Calculated properties

* AgIn2AsS2 (I-4m2, #119): HSEsol calculated minimum vertical gap between the valence and conduction bands 0.74 eV, calculated SOC-corrected band gap 0.70 eV, density ρ 5.25 g/cm^3, ΔE vs. competing phases 28 meV atom⁻¹
* sodium orthotantalate (Na3TaO4) (P-43n, #218): HSE06 calculated minimum vertical gap between the valence and conduction bands 5.26 eV, calculated SOC-corrected band gap 5.26 eV, density ρ 4.36 g/cm^3, ΔE vs. competing phases 107 meV atom⁻¹
* Ag2CdSiTeS3 (Cm): HSE06 calculated minimum vertical gap between the valence and conduction bands 1.71 eV
* Cs2Mg2Te3 (C2/m): HSE06 calculated minimum vertical gap between the valence and conduction bands 2.59 eV, calculated SOC-corrected band gap 2.44 eV
* Cs2InBr5 (I4mm, #107): HSE06 calculated minimum vertical gap between the valence and conduction bands 3.70 eV, calculated SOC-corrected band gap 3.57 eV
* Ca2HgZnS4 (I-4): HSE06 calculated minimum vertical gap between the valence and conduction bands 3.13 eV
* BaB2S4 (Cc, #9): r²SCANh calculated minimum vertical gap between the valence and conduction bands 3.76 eV, calculated SOC-corrected band gap 3.65 eV, density ρ 3.15 g/cm^3, ΔE vs. competing phases -36 meV atom⁻¹
* ordered Mg0.5Cd0.5Te (P-4m2, #115): HSE06 calculated minimum vertical gap between the valence and conduction bands 2.29 eV, calculated SOC-corrected band gap 2.00 eV, density ρ 4.70 g/cm^3, ΔE vs. competing phases 3 meV atom⁻¹
* CaIn2F8 (P2_1/c, #14): HSE06 calculated minimum vertical gap between the valence and conduction bands 6.52 eV
* BaBi2O6 (P-31m, #162): HSE06 calculated minimum vertical gap between the valence and conduction bands 2.99 eV, calculated SOC-corrected band gap 2.98 eV, density ρ 6.94 g/cm^3, ΔE vs. competing phases -11 meV atom⁻¹ [experiment: band gap = 1.93 eV (PbSb2O6 type), optical gap = 2.6 eV (diffuse reflectance)]
* Sr3MgSi2O8 (C2/c): HSE06 calculated minimum vertical gap between the valence and conduction bands 6.58 eV [experiment: Sr3MgSi2O8 (monoclinic P21/a, P21/c): band gap = 5.96 eV (powder, diffuse reflectance spectroscopy)]
* cristobalite-type boron orthophosphate: HSE06 calculated minimum vertical gap between the valence and conduction bands 9.63 eV, density ρ 2.73 g/cm^3, ΔE vs. competing phases -195 meV atom⁻¹ [experiment: density = 2.807 g/cm³ (tetragonal, X-ray density, hydrothermally grown)]
* B1 lead(II) telluride: HSE06 calculated minimum vertical gap between the valence and conduction bands 1.16 eV [experiment: smallest direct gap = 0.32 eV (rocksalt, 300 K, direct)]
* scheelite-type barium molybdate(VI): r²SCANh calculated minimum vertical gap between the valence and conduction bands 5.44 eV, calculated SOC-corrected band gap 5.43 eV, density ρ 4.93 g/cm^3, ΔE vs. competing phases -119 meV atom⁻¹ [experiment: optical gap = 4.43 eV (at an unstated temperature, by optical absorption, on a single crystal), optical gap = 4.5 eV (scheelite, powder, ball-milled 5 h at 500 rpm, crystallite size 24 nm, UV-Vis absorption), density = 4.975 g/cm³ (298 K)]
* KV3O7 (C2/m, #12): HSE06 calculated minimum vertical gap between the valence and conduction bands 1.91 eV
* Cu2SiSe3 (Cc, #9): HSE06 calculated minimum vertical gap between the valence and conduction bands 1.42 eV